First-principles data

orthorhombic silicon diselenide [Ibam], +1.5% (001) biaxial strain by CHGNet 0.3.0+D3(BJ) (machine-learned potential) -> volume 27 Å³/atom; vs measured: unstrained SiSe2 (Ibam): volume = 28.28 Å³/atom (diffraction)
PtH4 [I41md] by DFT (PBEsol) -> lowest Γ-point phonon frequency excluding acoustic modes (imaginary reported as negative) 120.8 cm-1
ordered Sc0.5Ga0.5N [P3m1], +3% (11-20) biaxial strain by SCAN -> electron effective mass 0.21 m₀
cesium copper indium bromide Cs2CuInBr6 [I4/mmm] by PET-OMat-S (machine-learned potential) -> volume 35 Å³/atom
SrRu2GeO6 [P4/mmm], at 2 GPa by HSEsol (remark: doubtful) -> magnetic moment 0.4 Bohr magnetons per atom
PbF2 (lead fluoride) [P4_12_12] by LAK -> electron effective mass 0.69 m₀
aluminum indium gallium sulfide AlInGa2S6 [R3], +2.4% (0001) biaxial strain by r²SCANh -> calculated band gap 1.8 eV
Fe-Co-Pt compound Fe3Co4Pt5 [Pmmm] by DFT-LDA -> magnetic moment 1.4 Bohr magnetons per atom
Bi2IO4Pr [P4/mmm] by PBE+U -> maximum local spin moment 1.907 Bohr magnetons
Sr2AlSbO6 [Fm-3m] by PW91 -> electron effective mass 0.28 m₀
ordered Ga1.5Al0.5O3 [R3], -1.5% (0001) biaxial strain by DFT (PBE) -> calculated lowest direct band-gap energy E_dir 3.348 eV; vs measured: Ga1.5Al0.5O3 (alloy, monoclinic beta, C2/m): band gap = 5.15 eV (film, XPS energy loss onset)
copper gallium aluminum oxide Cu2GaAlO4 [C2/m] by r2SCAN meta-GGA -> mass per unit volume 5.719 g cm⁻³, average nearest-neighbor distance ⟨dNN⟩ 1.881 Å, length of lattice vector a 11.51 Å, lattice parameter b 2.906 Å, c-axis lattice parameter 5.050 Å, conventional unit-cell parameter β 98.38 °
SnPtS4 [P2/m] by PET-OMat-S+D3(BJ) (machine-learned potential) -> volume 20 Å³/atom
ordered Hf0.5Zr0.5C [P4/mmm] by DFT (PBEsol) (remark: without LO-TO splitting) -> highest Γ-point phonon frequency 564 cm-1
CdZnO2 [P3m1], +1% biaxial strain in the (0001) plane by DFT (PBEsol) -> volume 14 Å³/atom
AlGa5N3Sb3 [P3m1] by DFT (PBE) -> mass per unit volume 5.483 g cm⁻³, average nearest-neighbor distance ⟨dNN⟩ 2.357 Å, length of lattice vector a 3.311 Å, c-axis lattice parameter 24.98 Å, average distance from the N site to its 4 nearest neighbors 1.991 Å
V2SSe3 [P3m1] by HSE03 -> magnetic moment 0.3 Bohr magnetons per atom
6H-SiC [P63mc], started as P63mc (form 2) by GW (G₀W₀@PBE) -> calculated lowest direct band-gap energy E_dir 4.107 eV; vs measured: SiC (3C, F-43m): smallest direct gap = 6.0 eV (298 K)
ordered Ga0.2Al0.8P [Imm2] by DFT (PBEsol) -> lowest Γ-point phonon frequency excluding acoustic modes (imaginary reported as negative) 87.13 cm-1
W-Mo compound W3Mo4 [R3m], uniaxial strain ∥ [0001]: +0.75% by DFT (PBEsol) -> calculated band gap 0.0 eV
CuNi3Sn2Bi [Cm] by revTPSS (remark: doubtful: it includes the strain energy of another functional's geometry) -> E_form -0.1 eV atom⁻¹
W2Mo2S5Se3, sheet by optB88-vdW (remark: doubtful) -> E_vac − E_CBM 3.8 eV
Pt3Fe [Pm-3m], on the lattice of Ni3Fe by MACE-MPA-0 (machine-learned potential) -> K0 892 GPa
Ba3B2P4 [P212121] by PET-OMat-S (machine-learned potential) -> volume 30 Å³/atom
platinum molybdenum rhenium sulfide PtMo2ReS8 [P3m1] by r2SCAN meta-GGA -> calculated band gap 0.0 eV
Pb3SiSe [P3m1] by DFT (PBE) -> volume 32 Å³/atom
calcium cadmium chloride CaCdCl4, two-dimensional crystal by HSE06@PBE -> E_vac − E_CBM 3.6 eV
LiNaNbO6Ta [R3], uniaxial strain ∥ [0001]: +3.6% by mBJ -> calculated band gap 5.1 eV
barium lead zirconium oxide BaPbZr2O6 [Pmm2], uniaxial strain ∥ [001]: +1% by DFT (PBE) -> electron effective mass 0.62 m₀
hafnium zirconium titanium nitride HfZrTiN3 [Imm2] by DFT (PBEsol) -> E_form -1.9 eV atom⁻¹
gold zinc arsenide Au3Zn3As2 [Pmm2] by DFT (PBEsol) -> volume 18 Å³/atom
N2OSr4 [I4/mmm] by MACE-MPA-0 (machine-learned potential) -> lowest Γ-point phonon frequency excluding acoustic modes (imaginary reported as negative) -80.08 cm-1